{"formula": "LiFe6Ga4", "sg": "R-3m, #166", "case": "biaxially strained by -4.5% in the (0001) plane", "xc": "PBE", "density of electronic states g(E) within roughly 0.4 eV on either side of the Fermi level [states/eV per atom]": 0.520, "spin polarization around the Fermi energy [%]": -27.07, "maximum spin magnetic moment on a single atom [μ_B]": 2.001}
{"formula": "Y2ScIn3N6", "sg": "C2", "case": "+2.4% uniaxial strain along [001], other dimensions held", "xc": "HSEsol", "calculated direct band gap [eV]": 2.117}
{"formula": "BeCo2O3", "sg": "Imm2", "case": "-1% biaxial strain in the (001) plane", "xc": "PBE", "a-axis length [Å]": 2.908, "b [Å]": 9.001, "c [Å]": 4.423, "crystal density [g cm⁻³]": 5.018, "⟨d_NN⟩ [Å]": 1.742, "shortest O nearest-neighbour distance [Å]": 1.639}
{"formula": "NbWCN", "sg": "Pmm2, #25", "case": "biaxially strained by -1.5% in the (010) plane", "xc": "PET-OMat-S (machine-learned potential)", "lowest q = 0 optical phonon frequency ν_opt (minus sign if imaginary) [cm^-1]": 203.1}
{"formula": "InLiMn2O4", "sg": "Pmm2, #25", "xc": "PBE", "density of electronic states g(E) within roughly 0.2 eV on either side of the Fermi level [states/eV per atom]": 0.116, "spin polarization around the Fermi energy [%]": 64.99, "maximum spin magnetic moment on a single atom [μ_B]": 4.468}
{"formula": "Ba3SnTi2O9", "sg": "P4/mmm, #123", "case": "P = 15 GPa", "xc": "GLLB-SC", "remark": "doubtful", "harmonic average of the effective mass of holes over crystal directions [m_e]": 1.539}
{"formula": "GaS", "sg": "F-43m", "xc": "PBE+D3(BJ)", "crystal density [g cm⁻³]": 3.415, "⟨d_NN⟩ [Å]": 2.524, "a-axis length [Å]": 5.828, "shortest interatomic distance involving Ga [Å]": 2.524, "experiment": "GaS (P63/mmc): density = 3.86 g/cm³ (298 K)"}
{"formula": "YScAlN3", "sg": "P3m1, #156", "xc": "PBE", "bulk modulus [GPa]": 190}
{"formula": "B2NP", "sg": "P3m1, #156", "xc": "PET-OMat-S (machine-learned potential)", "remark": "without LO-TO splitting", "top zone-centre optical mode [cm^-1]": 959}
{"formula": "CuTe2I", "sg": "P21/c, #14", "xc": "HSE06", "calculated band-gap energy [eV]": 1.52, "experiment": "optical gap = 1.2 eV (single crystal, 298 K, spectral reflectance)"}
{"formula": "Pb2ZrTiO6", "sg": "Pmm2", "xc": "PBE", "a-axis length [Å]": 4.022, "b [Å]": 7.965, "c [Å]": 4.501, "crystal density [g cm⁻³]": 7.479, "⟨d_NN⟩ [Å]": 2.039, "shortest interatomic distance involving Pb [Å]": 2.483}
{"formula": "CdPbS2", "sg": "P-4m2, #115", "xc": "LDA", "E_f [eV atom⁻¹]": -0.46}
{"formula": "RhCo2", "sg": "P-6m2, #187", "xc": "LDA", "magnetization M [Bohr magnetons per atom]": 1.34}
{"formula": "W2MoCrC4", "sg": "Pmm2, #25", "case": "Pmm2 atomic arrangement with 22% mixed pairs", "xc": "r²SCAN", "density of electronic states g(E) within roughly 0.4 eV on either side of the Fermi level [states/eV per atom]": 0.219, "relative energy vs. the Pmm2 ordering with 44% heteroatomic pairs [meV per atom]": 0.147}
{"formula": "zinc-blende CdS", "sg": "F-43m", "xc": "PBEsol", "atomic volume [Å3/atom]": 24.7, "experiment": "volume = 24.81 Å³/atom (diffraction)"}
{"formula": "NbWS3Te", "sg": "P3m1", "xc": "r2SCAN+rVV10", "remark": "doubtful: it includes the strain energy of another functional's geometry", "E_f [eV atom⁻¹]": -0.88}